First-principles data

compound & space group & case & method & remark & result & measured \\
\hline
MnCo & P$\bar{6}$m2 & - & PBEsol & - & volume per atom 10.1 Å3/atom & - \\
Sn$_{4}$S$_{5}$Se$_{3}$ & Pm & Pm chemical order, 46% hetero-pairs & HSEsol & doubtful: it includes the strain energy of another functional's geometry & total energy with respect to the Pm configuration with 50% unlike-atom pairs 0.151 meV per atom & - \\
RbLiNb$_{2}$O$_{6}$ & R3 & - & MACE-MPA-0 (machine-learned potential) & - & second-order elastic constant C$_{44}$ 6.58 GPa; ν$_{H}$ 0.315 & - \\
SiGe & P3m1 & - & HSE06@PBE & - & computed smallest valence-to-conduction band gap at the same k-point 1.145 eV & - \\
TiTaRuCu & P4mm & - & PET-OMat-S (machine-learned potential) & without LO-TO splitting & top zone-centre optical mode 279 cm-1 & - \\
BaCaGa2Bi2 & P2/m & - & PET-MAD-S 1.6 (machine-learned potential) & - & shear modulus (VRH average) 16.62 GPa; modulus of elasticity (Hill average) 42.80 GPa & - \\
AgCuS$_{2}$ & P2$_{1}$/c & - & PBE & - & minimum distance from Ag to its nearest neighbors 2.457 Å; largest Ag–ligand distance in the first coordination shell 2.531 Å & - \\
Hf2Ti3Mo3N8 & Pm & - & PBEsol & - & D(E) averaged from about 0.4 eV below to about 0.4 eV above E$_{F}$ 0.367 states/eV per atom & - \\
Cu$_{2}$GaAlTe$_{4}$ & I$\bar{4}$ & - & PET-OMat-S (machine-learned potential) & without LO-TO splitting & top zone-centre optical mode 292 cm-1 & - \\
MgZn$_{5}$O$_{6}$ & R3 & - & PBE & doubtful: it includes the strain energy of another functional's geometry & formation energy -1.61 eV per atom & - \\
Mg2GeSiO6 & R3 & - & SevenNet-0 (machine-learned potential) & - & second-order elastic constant C$_{44}$ 75.47 GPa; ν$_{H}$ 0.274; polycrystalline longitudinal sound velocity 8.416 km/s; polycrystalline transverse sound velocity 4.695 km/s; Debye temperature from elastic constants 732.6 K & - \\
BeO & Fm-3m & - & r2SCAN & - & computed energy gap 9.26 eV & BeO (bromellite, P63mc): band gap 10.2 eV \\
ZrSiC$_{2}$ & P6$_{3}$mc & - & SevenNet-0 (machine-learned potential) & - & second-order elastic constant C$_{44}$ 41.33 GPa; ν$_{H}$ 0.349; polycrystalline longitudinal sound velocity 7.725 km/s; polycrystalline transverse sound velocity 3.723 km/s; Debye temperature from elastic constants 524.7 K & - \\
Mg$_{3}$ZnO$_{4}$ & Cmmm & - & PBE & - & cell parameter a 6.035 Å; unit cell dimension b 8.539 Å; unit-cell edge length c 3.023 Å; crystal density 4.313 g/cm³; mean nearest-neighbour (NN) spacing 2.122 Å & - \\
LaAgZn & P-6m2 & on the lattice of LaAgCu & PBE & - & D(E) averaged from about 0.2 eV below to about 0.2 eV above E$_{F}$ 0.901 states/eV per atom; average Fermi velocity 3.746 10⁵ m/s & - \\
TaNb$_{3}$C$_{2}$N$_{2}$ & I4/mmm & -0.5% (001) biaxial strain & PET-OMat-S (machine-learned potential) & - & elastic strain energy 1.255 meV per atom; mean biaxial stress (tension positive) -3.605 GPa & - \\
Hg$_{2}$SSe & P$\bar{4}$m2 & +0.5% [001] uniaxial strain & r2SCAN & - & softest optical mode frequency at q = 0 (negative if unstable) 14.05 cm-1 & - \\
Chevrel-phase LiMo$_{6}$Se$_{8}$ & - & -1.5% (0001) biaxial strain & PBEsol & - & cell parameter a 9.365 Å; unit-cell edge length c 11.43 Å; crystal density 6.970 g/cm³; mean nearest-neighbour (NN) spacing 2.525 Å; minimum distance from Se to its nearest neighbors 2.519 Å; largest Se–ligand distance in the first coordination shell 2.621 Å & - \\
RuPtO$_{4}$ & Cmmm & +1% [010] uniaxial strain & PBEsol & - & computed energy gap 0.00 eV & - \\
NbMnSi & P$\bar{6}$2m & - & PBEsol & - & net magnetic moment μ 0.21 μB/atom & - \\
AlN & - & under uniaxial strain of +1.6% in the [0001] direction, other dimensions fixed & r2SCAN & without LO-TO splitting & top zone-centre optical mode 729 cm-1 & AlN (F-43m): highest zone-centre phonon 646 cm⁻¹ (film, infrared spectroscopic ellipsometry) \\
beta-Co & - & ferromagnetic (001) planes stacked antiferromagnetically & WC & - & D(E) averaged from about 0.4 eV below to about 0.4 eV above E$_{F}$ 2.105 states/eV per atom; largest on-site spin moment 0.001 Bohr magnetons & Co (cubic close-packed (fcc), nanocrystalline, Fm-3m): ordered moment 1.8 μB (film, 21.6 nm, for Co, 300 K, SQUID magnetometry) \\
Sn2Si4C5Ge & P3m1 & -1% biaxial strain in the (0001) plane & rev-vdW-DF2 & - & D(E) averaged from about 0.4 eV below to about 0.4 eV above E$_{F}$ 0.149 states/eV per atom; elastic strain energy 3.490 meV per atom; mean biaxial stress (tension positive) -4.009 GPa & - \\
Zn$_{2}$SeTe & P3m1 & external pressure of 2 GPa & PBE & - & computed smallest valence-to-conduction band gap at the same k-point 0.633 eV & ZnSe0.5Te0.5 (alloy, F-43m) at ambient pressure: band gap 2.3 eV \\
MoAg & Cmmm & - & PBEsol & - & cell parameter a 3.346 Å; unit cell dimension b 4.062 Å; unit-cell edge length c 4.639 Å; crystal density 10.74 g/cm³; mean nearest-neighbour (NN) spacing 2.631 Å; minimum distance from Mo to its nearest neighbors 2.631 Å & - \\
PtPdGeSi & P2$_{1}$/m & - & PBEsol & - & volume per atom 15.4 Å3/atom & - \\
BiSb$_{3}$Se$_{2}$Te$_{4}$ & Pm & - & PET-OMat-S+D3(BJ) (machine-learned potential) & - & volume per atom 30.6 Å3/atom & - \\
Bi$_{3}$SbSeTe$_{5}$ & Pm & under uniaxial strain of -2.4% in the [100] direction, other dimensions fixed & PBE0@PBE & - & computed energy gap 0.94 eV & - \\
vacancy-ordered double perovskite Cs$_{2}$TeCl$_{6}$ & Fm$\bar{3}$m & external pressure of 3 GPa & PBEsol & - & cell parameter a 9.907 Å; crystal density 4.140 g/cm³; mean nearest-neighbour (NN) spacing 2.742 Å; minimum distance from Cl to its nearest neighbors 2.525 Å; largest Cl–ligand distance in the first coordination shell 2.525 Å; relative volume variation -14.55 % & Cs2TeCl6 (Fm-3m) at ambient pressure: a = 10.467 Å (single crystal, 293 K, single-crystal X-ray diffraction); Cs2TeCl6 (K2PtCl6 type, Fm-3m) at ambient pressure: density 3.5 g/cm³ (298 K, pycnometry in CCl4) \\
SnGeSi & Imm2 & +1% [100] uniaxial strain & GFN1-xTB (tight binding) & - & volume per atom 26.0 Å3/atom & - \\
GaAlO3 & Cm & +3.6% shear strain between [001] and [010] & SevenNet-0 (machine-learned potential) & - & elastic strain energy 1.875 meV per atom; τ 1.605 GPa & - \\
Sc4In2GaAlN8 & Cm & +3% uniaxial strain along [010] & PBEsol & - & volume per atom 11.2 Å3/atom & - \\